First-principles data

| Formula | Space group | Functional | V/N [Å3/atom] | experiment |
|---|---|---|---|---|
| CoGe | P6_3/mmc | SevenNet-l3i5 (machine-learned potential) | 14 | - |
| B4 ZnO | - | MACE-MPA-0 (machine-learned potential) | 12 | volume = 11.90 Å³/atom (293 K, diffraction) |